Computed values

Formula; Symmetry; Theory; Bulk modulus K [GPa]; measured
IrBi₂; P2₁/c; r2SCAN; 102; -
CoBO₃; R3̄c; r2SCAN+U; 241; -
Zn2BiSb3; P21/c; r2SCAN; 42; -
W₈CuAl₅; P4/mmm; r2SCAN; 212; -
K₃Ni₂SbO₆; C2/m; r2SCAN+U; 110; -
MgAlSiP₃; Cm; r2SCAN; 82; -
TlLaSe2; R-3m; r2SCAN+rVV10; 41; -
IrPt₃Ag₄As; Amm2; r2SCAN+rVV10; 175; -
Pb3Sb8S15; C2/c; r2SCAN+rVV10; 27; -
Mg₂TiCl₆; P3̄1m; r2SCAN+U+rVV10; 23; -
FeCo₂Ni₃; Cmmm; r2SCAN; 214; -
CuFe4AlS8; R3m; r2SCAN; 78; -
Ta3N2; R-3c; r2SCAN; 316; -
wurtzite-derived MnGeN₂; -; r2SCAN; 167; -
Ir₆Ga₂B; I4/m; r2SCAN+rVV10; 296; -
KCo₂Al₈Si; Cmmm; r2SCAN; 89; -
TiRuP; P6̄2m; r2SCAN+rVV10; 241; -
Zn₃Be₁₁S₁₃; P1; r2SCAN; 77; -
Sc₄AsSe₄; I4/m; r2SCAN; 67; -
Ce₂CdN₂Se₂; P4₂/nmc; r2SCAN; 76; -
Cu₃AgP₈; P2₁/c; r2SCAN; 91; -
TbAl₂C₂; P3̄m1; r2SCAN; 160; -
LuCu₂O₄; C2/c; r2SCAN+U; 181; -
Er₂CoB₆; P4/mbm; r2SCAN; 190; -
CaCuO₂; Cmcm; r2SCAN+U; 126; CaCuO2 (P4/mmm): bulk modulus 96 GPa
Cu2GeO3; Pmmn; r2SCAN+U+rVV10; 116; -
IrP₂; Fdd2; r2SCAN; 208; -
Be₄SiAs₂Se₃; I4̄m2; r2SCAN; 82; -
ThRu₄Sb₂As₁₀; C2/m; r2SCAN; 131; -
ScCoB₄; Pbam; r2SCAN; 235; -
omega-phase Zr; -; r2SCAN+D4; 98; bulk modulus 104 GPa (ultrasonic interferometry at 6.9-10.9 GPa)
Ga₄GeSe₄; I4̄; r2SCAN+rVV10; 45; -